DFT results

With DFT-PBEsol, we obtain for monoclinic CoFeC in #10 (↑↑↓↓ spin order) a maximum local spin moment of 1.215 Bohr magnetons, a relative energy ΔE (FM start = 0) of 30.17 meV per Fe atom and an electronic DOS in a window of about ±0.4 eV centered on the Fermi energy of 1.056 states/eV per atom.
Calculations on monoclinic CuGeF₄ in #15 (under an applied pressure of 3 GPa) with r²SCAN+rVV10 yield a maximum local spin moment of 0.760 Bohr magnetons.
Calculations on triclinic MnPbLi₂Cl₆ in #2 (spin-parallel state) with CAM-B3LYP yield a maximum local spin moment of 4.537 Bohr magnetons.
Calculations on TlCrF6 in R-3 (-0.75% biaxial strain in the (0001) plane) with r²SCAN+rVV10 yield a maximum local spin moment of 2.526 Bohr magnetons, an orbital moment m_orb of the most strongly magnetic element of -0.028 Bohr magnetons, an E_strain of 0.240 meV/atom and an avg. in-plane stress (+ = tension) of -0.408 GPa.
With vdW-DF2, we obtain for monoclinic MnMg₂IBr₅ in #8 (ferromagnetically ordered) a maximum local spin moment of 4.456 Bohr magnetons.
With TM, we obtain for rhombohedral RePbF₆ in #166 a maximum local spin moment of 2.470 Bohr magnetons.
With DFT (r2SCAN), we obtain for orthorhombic V₂MgO₅ in #63 (under an applied pressure of 3 GPa) a maximum local spin moment of 1.020 Bohr magnetons.
Calculations on trigonal RhFeBaO₆ in #149 (under an applied pressure of 3 GPa) with hybrid DFT (HSE06) (remark: doubtful) yield a maximum local spin moment of 2.693 Bohr magnetons.
Calculations on trigonal CrAg₂S₂F in #164 (spin-parallel state) with LDA+U yield a maximum local spin moment of 2.995 Bohr magnetons.
Calculations on tetragonal NiCa₂N₂ in #139 with DFT-PBEsol (remark: doubtful: it relaxed to a cell whose proportions differ from the given one's by over 8%) yield a maximum local spin moment of 0.912 Bohr magnetons.
Calculations on tetragonal GdKTe₄ in #125 with DFT-PBEsol yield a maximum local spin moment of 6.760 Bohr magnetons.
With HLE16, we obtain for triclinic manganese hexafluorotitanate in #2 a maximum local spin moment of 4.727 Bohr magnetons.
Calculations on thortveitite-type manganese pyroarsenate (alternating spin-up and spin-down (001) planes) with optPBE-vdW yield a maximum local spin moment of 4.474 Bohr magnetons.
Calculations on LiCrS2 in P-3m1 with r²SCAN0 (remark: not the ground state) yield a maximum local spin moment of 3.091 Bohr magnetons. Measurements on it find an ordered moment of 2.26 μB (for Cr, powder neutron diffraction).
With DFT-PBEsol, we obtain for orthorhombic SnCo₃Y₃ in #63 (remark: doubtful: two programs disagree under PBEsol) a maximum local spin moment of 0.619 Bohr magnetons.
With hybrid DFT (HSE06), we obtain for Sr2ScRuO6 in C2/m a maximum local spin moment of 2.163 Bohr magnetons. Experiment gives Sr2ScRuO6 (P21/c) an ordered moment of 1.97 μB (for Ru, 3 K, neutron powder diffraction).